Simulation summary

InGa3O6 (P-1), interstitial Se | the study of a defect (r²SCAN, against HSE06's band edges) | ΔEf of the defect at midgap under optimal growth conditions for its formation 3.96 eV | midgap interstitial formation energy E_form relative to the elemental phase 3.96 eV
Y2ScN3 (Immm) | r2SCAN | D_calc 5.39 g/cm^3 | energy relative to competing phases 59 meV atom⁻¹ | cohesion energy 6.41 eV per atom
AlB2-type yttrium diboride, (0001) surface | r2SCAN | surface formation energy 2.81 J/m²
In₅P₃Te₃ (Pc, monoclinic) | HSE06 | calculated minimum vertical gap between the valence and conduction bands 0.61 eV
ThB6 (Pm-3m) | r2SCAN | D_calc 7.11 g/cm^3 | energy relative to competing phases -31 meV atom⁻¹ | cohesion energy 6.68 eV per atom | electronic DOS g(EF) 0.20 per eV per atom; vs expt.: density = 6.99 g/cm³ (298 K), cohesive energy = 6.26 eV per atom (cubic, atomization energy from thermochemical data at 298 K)
La₂₃AgAl₇₂ intermetallic (P6̄m2, hexagonal) | r2SCAN | calculated bandgap 0.00 eV
L12 MnNi₃ | r2SCAN | maximum local magnetic moment 3.54 μB | spontaneous magnetization 1.45 T | magnitude of the spin polarisation P at the Fermi energy 30 % | energy change from FM to the most stable non-FM ordering 92 meV per magnetic atom; vs expt.: ordered moment = 3.5 μB (for Mn, roughly), saturation magnetisation = 1 T (L1_2)
zirconium aluminum carbide ZrAl₄C₄ (P3̄m1, trigonal) | PBEsol | D_calc 3.89 g/cm^3 | energy relative to competing phases 24 meV atom⁻¹ | electronic DOS g(EF) 0.15 per eV per atom